First-principles data

N (space group P63/mmc), +2% biaxial strain in the (0001) plane; rev-vdW-DF2; calculated band gap: 6.93 eV [experiment: N2 (Pa-3): optical gap = 8.5 eV (film, 6 K, VUV absorption)]
Ta₂Cr (space group #139), uniaxial ε_[110] = +1%, ε⊥ = 0; HSEsol+SOC; calculated band gap: 0.00 eV
C₄H₈N₂O₂Se (space group #2), biaxial ε∥ = -0.5%, (010) plane; PBEsol+D3(BJ); calculated band gap: 2.42 eV
FeCo₂PtN (space group #123), biaxial ε∥ = -2%, (001) plane; r²SCAN-L; calculated band gap: 0.00 eV
V₆CrRu (space group #65), pressure: 5 GPa; r2SCAN meta-GGA; calculated band gap: 0.00 eV
Ba₂UMnS₆ (space group #225); r²SCAN+SOC; calculated band gap: 0.25 eV
GaAl4N2As3 (space group I-4m2), at 12 GPa; HISS; calculated band gap: 0.44 eV
MgZr₃C (space group #221); r2SCAN meta-GGA; calculated band gap: 0.00 eV
Ca6STeSe4 (space group C2/m); r2SCAN meta-GGA; calculated band gap: 2.35 eV
chalcopyrite cadmium germanium diarsenide, pressure: 2 GPa; HSE12s; calculated band gap: 0.75 eV [experiment: CdGeAs2 (chalcopyrite, I-42d) at ambient pressure: band gap = 0.53 eV (298 K)]
Ag₂CdSiS₂Se₂ (space group #5), -1.6% strain applied along the [010] axis; HSE06 hybrid DFT; calculated band gap: 1.75 eV
Sr₂Ta₂O₇ (strontium pyrotantalate) (space group #36); SCAN; calculated band gap: 3.40 eV [experiment: Sr2Ta2O7 (Cmcm): band gap = 4.6 eV (powder)]
Sc₂TiO₃ (space group #164), with the lattice vectors of Sc₂TiN₃; r2SCAN meta-GGA; calculated band gap: 0.00 eV
M'-type lutetium orthotantalate, biaxial ε∥ = -0.75%, (010) plane; HSE06 hybrid DFT; calculated band gap: 5.70 eV
Cs4RbKAs2 (space group P-62m); DFT (PBEsol) (remark: doubtful: the gap is so narrow that the bands may be crossed or inverted); calculated band gap: 0.03 eV
fct iron platinum, pressure: 2 GPa; DFT (PBEsol); calculated band gap: 0.00 eV
Al₄PAsSb₂ (space group #8), -1.5% strain applied along the [001] axis; GW (G₀W₀@r²SCAN); calculated band gap: 1.60 eV
C₅H₅N₃O (space group #2), pressure: 4 GPa; HSE06+D3(BJ); calculated band gap: 3.35 eV
LuZn4 (space group I4/mmm); HSE03; calculated band gap: 0.00 eV
TcPt3O6 (space group Cmmm), +3% biaxial strain in the (010) plane; HSE06 hybrid DFT; calculated band gap: 0.00 eV
AlCl₃ (aluminum trichloride) (space group #148), with the lattice vectors of CoCl₃; HSE06 hybrid DFT; calculated band gap: 6.69 eV
AgCu₃In (space group #2); MS-PBEl; calculated band gap: 0.00 eV
Rh₄InAl₃ (space group #123), (001) plane strained biaxially by -3%, remaining dimensions unchanged; AM05; calculated band gap: 0.00 eV
LiF₂H (space group #166); HSE06@PBE; calculated band gap: 10.53 eV
Ge₅SSe₃Te (space group #160), pressure: 8 GPa; HSE06 hybrid DFT; calculated band gap: 0.00 eV
NaIO₃ (sodium iodate) (space group #221); HISS; calculated band gap: 0.00 eV
SnHgSe₂ (space group #156); HSE06 hybrid DFT; calculated band gap: 0.37 eV
NbPd2 (space group Immm), at 9 GPa; DFT (PBEsol); calculated band gap: 0.00 eV
C₁₀H₁₄O₄Pt (space group #2); DD-RSH-CAM; calculated band gap: 5.58 eV
C₇H₅Br₂NO₂ (space group #2), -3% strain applied along the [001] axis; SG4; calculated band gap: 2.68 eV
Rb₂Cu₂STe (space group #38), +3% strain applied along the [010] axis; r2SCAN meta-GGA; calculated band gap: 1.66 eV
NiAuSn₄ (space group #123); SCAN; calculated band gap: 0.00 eV